Computed values

Compound & Space group & System & Method & Remark & Result & lab value \\
\hline
NaAg$_{3}$Ti$_{2}$Se$_{6}$ & P31m & - & r²SCAN+rVV10 & - & heat of formation -0.8 eV atom⁻¹ & - \\
Be$_{2}$PH & Cmcm & - & r²SCAN+rVV10 & - & calculated smallest direct band-gap energy E$_{g}$,dir 1.75 eV & - \\
HfSiO4 & I41/amd & temperature: 300 & Boltzmann equation in PET-MAD, on a structure that the potential relaxed and DFT didn't & - & direction-averaged lattice thermal conductivity at room temperature from the phonon BTE with a machine-learning interatomic potential 21.42 W/(m·K); κ$_{ph}$ at room temperature along the most thermally conductive direction, from the BTE using a machine learning potential (MLP) 26.69 W/(m·K); Boltzmann-transport lattice thermal conductivity κ$_{l}$ along the poorest-conducting direction at room temperature from a machine-learned force field 18.78 W/(m·K); κ$_{L}$ anisotropy (max/min) at room temperature from the phonon BTE with an ML potential 1.42; isotopically pure mean κ$_{L}$ at room temperature (MLIP, BTE) 21.58 W/(m·K); average fractional linewidth Γ/ω at room temperature from the phonon BTE with an ML potential 0.95 % & thermal conductivity 11 W/(m K) (polycrystal, 295 K) \\
Al4GeSiTe2 & Cm & - & HSE06 with independent particles & - & ion-clamped IPA dielectric constant computed on HSE06 bands 9.74; α$_{HSE06}$(248 nm) 165.20 per μm & - \\
(211) CaLaCo$_{2}$H$_{6}$ surface & Fm$\bar{3}$m & - & DFT (r2SCAN) & - & surface energy σ 0.8 J/m^2 & - \\
(111) LiCoB$_{4}$ surface & Pbam & - & DFT (r2SCAN) & - & surface energy σ 1.9 J/m^2 & - \\
Ba2AgP & Fm-3m & - & hybrid DFT (HSE06) & - & calculated smallest direct band-gap energy E$_{g}$,dir 0.90 eV & - \\
Ag & C2/m & - & DFT (r2SCAN) & - & G-modulus 23 GPa; elastic modulus 65 GPa & Ag (Fm-3m): shear modulus 30.3 GPa (293 K, isotropic aggregate), Young's modulus 78 GPa (approximate) \\
Tc$_{6}$RuPt & P$\bar{6}$m2 & - & DFT (r2SCAN) & - & G-modulus 170 GPa; elastic modulus 431 GPa & - \\
ilmenite-type LiAsO$_{3}$ & - & - & hybrid DFT (HSE06) & - & average volume per atom 10 Å³/atom & volume 9.48 Å³/atom (diffraction) \\
Tl2In2Ga2Te9 & P-4 & temperature: 600, bands: hse06, carriers: electrons, doping: 19 & strained cells' levels (r²SCAN, without spin-orbit coupling) & - & electron deformation potential 0.8 eV & - \\
Ti3In & I4/mmm & - & DFT (r2SCAN) & - & maximum magnetic moment on an individual atom 0.79 Bohr magnetons; net magnetization 0.00 T; unsigned degree of spin polarisation at E$_{F}$ 0.00 % & - \\
SiO(SO$_{3}$) & P2$_{1}$/c & - & r²SCAN+rVV10 & - & crystal density 2.54 g/cm³; cohesive energy (E$_{coh}$) 5.17 eV atom⁻¹ & - \\
MgSnN$_{2}$ & P$\bar{4}$m2 & - & r²SCAN+rVV10 & - & average volume per atom 14 Å³/atom & - \\
(010) Sc$_{3}$ZnAl$_{7}$Ge surface & Cmcm & - & DFT (r2SCAN) & - & surface energy σ 1.0 J/m^2 & - \\
orthorhombic-I HfO2 & Pbca & - & hybrid DFT (HSE06) & - & calculated band-gap energy 6.0 eV & HfO2 (amorphous): band gap 5.7 eV (electron energy loss spectroscopy) \\
MoO$_{3}$ & Cc & - & r²SCAN+U & - & crystal density 4.43 g/cm³; decomposition energy (negative if stable) 14 meV per atom & MoO3 (Pnma): density 4.7 g/cm³ (298 K) \\
PSe2 & P-3m1 & spin-orbit: if heavy & linear response in r²SCAN & - & electron-phonon coupling constant λ 0.63 & - \\
CuPd$_{3}$O$_{4}$ & Cmmm & temperature: 300 & Boltzmann equation in the hybrid HSE06 & without scattering by spins & average lattice thermal conductivity at room temperature (HSE06) 85.5 W/(m·K); smallest principal value of the HSE06 BTE lattice thermal conductivity tensor at room temperature 76.77 W/(m·K); lattice thermal conductivity anisotropy ratio κ$_{max}$/κ$_{min}$ at room temperature (BTE, HSE06) 1.29 & - \\
LaInSe$_{2}$ & Amm2 & - & r²SCAN+rVV10 & - & crystal density 6.53 g/cm³; decomposition energy (negative if stable) 22 meV per atom; cohesive energy (E$_{coh}$) 4.68 eV atom⁻¹ & - \\
Mo3Sb2Te3 & C2/m & - & r²SCAN+rVV10 & - & crystal density 6.81 g/cm³; decomposition energy (negative if stable) 79 meV per atom; cohesive energy (E$_{coh}$) 4.03 eV atom⁻¹ & - \\
V$_{2}$O$_{5}$ & P4/nmm & - & r²SCAN+rVV10 & - & average volume per atom 13 Å³/atom & V2O5 (Pmmn): volume 12.65 Å³/atom (diffraction) \\
Y$_{2}$PaRu$_{2}$ & Immm & - & r²SCAN with the coupling to phonons & - & Sommerfeld constant γ from r2SCAN 23.12 mJ/(mol K²) & - \\
In$_{3}$AsSe$_{6}$ & P$\bar{1}$ & - & r²SCAN+rVV10 & - & crystal density 5.44 g/cm³; decomposition energy (negative if stable) 35 meV per atom; cohesive energy (E$_{coh}$) 3.23 eV atom⁻¹ & - \\
(211) Sr$_{4}$Ga$_{10}$Ge$_{13}$ surface & I$\bar{4}$3m & - & DFT (r2SCAN) & - & surface energy σ 0.8 J/m^2 & - \\
Nd$_{3}$S$_{4}$ & I$\bar{4}$2d & - & r²SCAN+rVV10 & - & heat of formation -2.4 eV atom⁻¹ & Nd3S4 (I-43d): formation enthalpy -388 kcal/mol (298 K) \\
Nd$_{2}$CuSbSe$_{5}$ & Pnma & - & r²SCAN+rVV10 & 4f moments left out & magnetization M 0.0 μ_B/atom & - \\
(02$\bar{2}$1) BPH$_{6}$ surface & R3 & - & r²SCAN+rVV10 & - & surface energy σ 0.2 J/m^2 & - \\
KBiTi2O6 & R3 & - & hybrid DFT (HSE06) & - & calculated band-gap energy 4.1 eV & K0.5Bi0.5TiO3 (alloy, P4mm): optical gap 3.01 eV (ceramic, direct-gap Tauc plot, UV-visible Tauc plot) \\
(310) YIn$_{11}$N$_{12}$ surface & Cmc2$_{1}$ & - & r²SCAN+rVV10 & - & surface energy σ 1.6 J/m^2 & - \\
Ba$_{4}$Ru$_{3}$O$_{15}$ & Cmc2$_{1}$ & - & DFT (r2SCAN) & - & crystal density 4.40 g/cm³; decomposition energy (negative if stable) 75 meV per atom; cohesive energy (E$_{coh}$) 4.88 eV atom⁻¹ & - \\
Hf$_{2}$BeB & Amm2 & - & DFT (r2SCAN) & - & G-modulus 123 GPa; elastic modulus 293 GPa & - \\